DFT results

Q: What does AM05 give for RuPd2NiGe2 (space group P-4m2, No. 115)?
A: The DOS near EF (about ±0.2 eV) is 0.759 states/eV per atom.

Q: What does LDA give for a sheet of Ta3S5Te (remark: doubtful)?
A: The DOS near EF (about ±0.2 eV) is 0.336 states/eV per atom.

Task: estimate the rSCAN result for AgAuB4C4 (space group P2/m, No. 10).
Answer: DOS near EF (about ±0.2 eV) 0.227 states/eV per atom

Task: estimate the PBE result for cobalt metal (space group Fm-3m, No. 225) (-0.75% uniaxial deformation along [111]).
Answer: DOS near EF (about ±0.2 eV) 1.188 states/eV per atom, mean Fermi speed 3.691 10⁵ m/s, degree of spin polarisation around EF -74.32 %, largest atomic spin magnetic moment 1.672 Bohr magnetons, energy difference ΔE with respect to the unstrained lattice 0.728 meV atom⁻¹ and uniaxial stress σ (positive in tension) -2.607 GPa
As measured, Co (cubic close-packed (fcc), nanocrystalline, Fm-3m) has an ordered moment of 1.8 μB (film, 21.6 nm, for Co, 300 K, SQUID magnetometry).

Task: estimate the r2SCAN result for Hf2TiWSi4 (space group Pmmm, No. 47) (at a pressure of 12 GPa).
Answer: DOS near EF (about ±0.2 eV) 0.470 states/eV per atom

Task: estimate the r2SCAN result for CSi9 (space group Cm, No. 8) (uniaxial ε_[001] = -3.6%, ε⊥ = 0) (remark: doubtful).
Answer: DOS near EF (about ±0.2 eV) 0.025 states/eV per atom

Task: estimate the PBE result for AlCu (space group P6_3/mmc, No. 194).
Answer: DOS near EF (about ±0.2 eV) 0.428 states/eV per atom, mean Fermi speed 9.601 10⁵ m/s, direction-averaged ωp 9.028 eV, free-carrier plasma energy in the ab plane 9.283 eV, ⟨ρλ⟩ (orientational average) 6.711 10⁻¹⁶ Ω m² and bulk resistivity × MFP, basal plane 6.614 10⁻¹⁶ Ω m²

Q: What does LDA give for nickel monoaluminide (space group P2_13, No. 198)?
A: The DOS near EF (about ±0.2 eV) is 0.313 states/eV per atom.

Task: estimate the optB88-vdW result for CoAg2Cu (space group P2/m, No. 10) (-0.8% (010) biaxial strain).
Answer: DOS near EF (about ±0.2 eV) 0.910 states/eV per atom, mean Fermi speed 2.903 10⁵ m/s, degree of spin polarisation around EF -67.06 % and largest atomic spin magnetic moment 1.468 Bohr magnetons

Q: What does PBE give for Pt2CuAl (space group P4/mmm) (+1.5% uniaxial strain along [110])?
A: The DOS near EF (about ±0.2 eV) is 0.189 states/eV per atom, the mean Fermi speed is 6.078 10⁵ m/s, the energy difference ΔE with respect to the unstrained lattice is 2.057 meV atom⁻¹ and the uniaxial stress σ (positive in tension) is 3.077 GPa.

Task: estimate the r2SCAN result for TiTaNb2N4 (space group P3m1, No. 156) (lattice parameters set to ZrTaNb2N4 values).
Answer: DOS near EF (about ±0.2 eV) 0.285 states/eV per atom

Task: estimate the PBEsol result for RuRh (space group R-3m, No. 166) (remark: doubtful: the average over energy may be far from the value at the Fermi level itself, and can even change the other way).
Answer: DOS near EF (about ±0.2 eV) 1.026 states/eV per atom